Simulation summary

According to DFT-LDA, an atomically thin sheet of tungsten rhenium sulfide (WReS4) (in-plane uniaxial ε = +1%, ⊥ shortest lattice translation) has an average DOS within approximately ±0.2 eV of the Fermi level of 0.443 states/eV per atom, an E_strained − E_unstrained of 0.518 meV per atom and a uniaxial stress as force per unit width (positive for tension) of 0.947 N/m.

At the r²SCAN level, osmium ruthenium boride (OsRuB4) (Pmm2, #25) (+1% (001) biaxial strain) shows an average DOS within approximately ±0.2 eV of the Fermi level of 0.191 states/eV per atom, an E_strained − E_unstrained of 3.685 meV per atom and a ⟨σ_∥⟩ (tension positive) of 6.411 GPa.

At the DFT-LDA level, copper zinc lead sulfide (Cu2ZnPbS4) (I-4, #82) (remark: doubtful) shows an average DOS within approximately ±0.2 eV of the Fermi level of 0.238 states/eV per atom.

At the rev-vdW-DF2 level, PbS2Se2Ti (P3m1, #156) (+1.5% (0001) biaxial strain, out-of-plane dimension fixed) (remark: doubtful) shows an average DOS within approximately ±0.2 eV of the Fermi level of 0.293 states/eV per atom.

According to SCAN, GeSiTi2 (Pmma, #51) (+2% (010) biaxial strain, out-of-plane dimension fixed) has an average DOS within approximately ±0.2 eV of the Fermi level of 0.426 states/eV per atom, an E_strained − E_unstrained of 11.27 meV per atom and a ⟨σ_∥⟩ (tension positive) of 5.065 GPa.

At the GGA-PBEsol level, LiRhPtBi intermetallic (F-43m, #216) (P = 3 GPa) (remark: doubtful: the average over energy may be far from the value at the Fermi level itself, and can even change the other way) shows an average DOS within approximately ±0.2 eV of the Fermi level of 0.879 states/eV per atom.

At the r²SCAN level, BaLaAl2Ge2 (Pmm2) shows an average DOS within approximately ±0.2 eV of the Fermi level of 0.372 states/eV per atom.

At the PW91 level, vacancy-ordered double perovskite Cl6Rb2W (Fm-3m, #225) shows an average DOS within approximately ±0.2 eV of the Fermi level of 1.180 states/eV per atom.

At the GGA-PBEsol level, MgLaHg2 intermetallic (Fm-3m, #225) (ε_[110] = -1%, uniaxial) shows an average DOS within approximately ±0.2 eV of the Fermi level of 0.499 states/eV per atom and an average Fermi velocity of 7.094 10⁵ m/s.

At the GGA-PBE level, Ni3S2 (R32) (+3% biaxial strain in the (0001) plane, other dimensions held) shows an average DOS within approximately ±0.2 eV of the Fermi level of 0.459 states/eV per atom, an E_strained − E_unstrained of 21.77 meV per atom and a ⟨σ_∥⟩ (tension positive) of 7.845 GPa.

According to DFT-LDA, cesium manganese phosphide (CsMn2P2) (I4/mmm, #139) (+0.8% (001) biaxial strain) has an average DOS within approximately ±0.2 eV of the Fermi level of 0.637 states/eV per atom, a spin polarisation in the vicinity of the Fermi level of -68.14 %, a max. atomic spin moment m_s of 1.941 μB, an E_strained − E_unstrained of 1.226 meV per atom and a ⟨σ_∥⟩ (tension positive) of 1.024 GPa. In experiments on CsMn2P2 (I4/mmm), the ordered moment is 2.94 μB (for Mn, at 3.5 K, by neutron diffraction, on a powder).

At the GGA-PBE level, TiCoPtAl intermetallic (P4mm, #99) (in the unit cell of TiCoNiAl) shows an average DOS within approximately ±0.2 eV of the Fermi level of 1.049 states/eV per atom and an average Fermi velocity of 2.759 10⁵ m/s.

According to TPSS, HfZrTi2N4 (Cmmm) (+4.5% biaxial strain in the (001) plane) has an average DOS within approximately ±0.2 eV of the Fermi level of 0.460 states/eV per atom.

According to r²SCAN, TiTa3Nb2C3 (Cm) (+1% biaxial strain in the (001) plane) has an average DOS within approximately ±0.2 eV of the Fermi level of 0.426 states/eV per atom, an E_strained − E_unstrained of 4.058 meV per atom and a ⟨σ_∥⟩ (tension positive) of 4.468 GPa.

At the RPBE level, strontium titanium molybdenum telluride (Sr2TiMoTe6) (P-3m1, #164) shows an average DOS within approximately ±0.2 eV of the Fermi level of 0.713 states/eV per atom.

According to GGA-PBEsol, YNbMo4 (F-43m) has an average DOS within approximately ±0.2 eV of the Fermi level of 0.550 states/eV per atom.

According to GGA-PBE, L21 Co2FeSi (-1% (001) biaxial strain) has an average DOS within approximately ±0.2 eV of the Fermi level of 0.780 states/eV per atom, an average Fermi velocity of 2.857 10⁵ m/s, a spin polarisation in the vicinity of the Fermi level of -54.06 % and a max. atomic spin moment m_s of 2.823 μB. Experiment gives unstrained Co2FeSi (L2_1 full Heusler, Fm-3m) an ordered moment of 2.6 μB (for Fe, 300 K, XMCD at L2).

At the r²SCAN+SOC level, Ge4SiSn5 (R3m, #160) (remark: doubtful) shows an average DOS within approximately ±0.2 eV of the Fermi level of 0.053 states/eV per atom.

At the AM05 level, Co2Pt2SiSn3 (Pm, #6) shows an average DOS within approximately ±0.2 eV of the Fermi level of 0.527 states/eV per atom.

According to GGA-PBEsol, lithium bismuth niobium sulfide (Li2BiNbS6) (R3, #146) has an average DOS within approximately ±0.2 eV of the Fermi level of 0.656 states/eV per atom.

At the WC level, L10 FePt (P4/mmm) shows an average DOS within approximately ±0.2 eV of the Fermi level of 0.645 states/eV per atom, an average Fermi velocity of 5.168 10⁵ m/s, a spin polarisation in the vicinity of the Fermi level of -35.46 % and a max. atomic spin moment m_s of 2.835 μB. Experimentally, it has an ordered moment of 2.8 μB (for Fe, by neutron diffraction, on a bulk sample).

According to rev-vdW-DF2, MoPt9 intermetallic (P-6m2, #187) has an average DOS within approximately ±0.2 eV of the Fermi level of 1.444 states/eV per atom.

According to GGA-PBEsol, PdRuGe (P63/mmc) has an average DOS within approximately ±0.2 eV of the Fermi level of 0.777 states/eV per atom.

At the GGA-PBEsol level, CoGe2NiSi4 (Pm, #6) (in the unit cell of CoPt2NiSi4) shows an average DOS within approximately ±0.2 eV of the Fermi level of 0.461 states/eV per atom.

At the r²SCAN+D3(BJ) level, GaIn2S3Se (P3m1, #156) (ε_[11-20] = +3%, uniaxial) shows an average DOS within approximately ±0.2 eV of the Fermi level of 0.430 states/eV per atom, an E_strained − E_unstrained of 1.905 meV per atom and a σ_uniaxial (tensile > 0) of 0.864 GPa.

According to r²SCAN, W3Ta5 intermetallic (P2/m, #10) (in the unit cell of W3Mo5) has an average DOS within approximately ±0.2 eV of the Fermi level of 0.693 states/eV per atom.

According to GGA-PBE, molybdenum tungsten nitride (MoW2N3) (I4/mmm, #139) has an average DOS within approximately ±0.2 eV of the Fermi level of 0.313 states/eV per atom, a polycrystalline shear modulus in the Voigt-Reuss-Hill approximation of 170.7 GPa, an isotropic Young's modulus in the Voigt–Reuss–Hill (VRH) scheme of 438.9 GPa, an elastic tensor component C11 of 653.0 GPa, an elastic tensor component C12 of 337.8 GPa and an elastic tensor component C13 of 136.8 GPa.

According to GGA-PBE, scandium aluminum arsenide (ScAl2As3) (P-6m2, #187) has an average DOS within approximately ±0.2 eV of the Fermi level of 0.228 states/eV per atom.

At the DFT-LDA level, tantalum niobium carbide (TaNb2C3) (Immm, #71) shows an average DOS within approximately ±0.2 eV of the Fermi level of 0.338 states/eV per atom.

At the LAK level, rutile vanadium(IV) oxide (ε_[100] = +3%, uniaxial) shows an average DOS within approximately ±0.2 eV of the Fermi level of 0.424 states/eV per atom, a spin polarisation in the vicinity of the Fermi level of 100 % and a max. atomic spin moment m_s of 1.120 μB.

At the r²SCAN level, NiSeTe (P3m1, #156) shows an average DOS within approximately ±0.2 eV of the Fermi level of 0.436 states/eV per atom and an average Fermi velocity of 5.563 10⁵ m/s.

At the r²SCAN level, Hf2RhGa intermetallic (Pmmm, #47) shows an average DOS within approximately ±0.2 eV of the Fermi level of 0.789 states/eV per atom and an average Fermi velocity of 4.099 10⁵ m/s.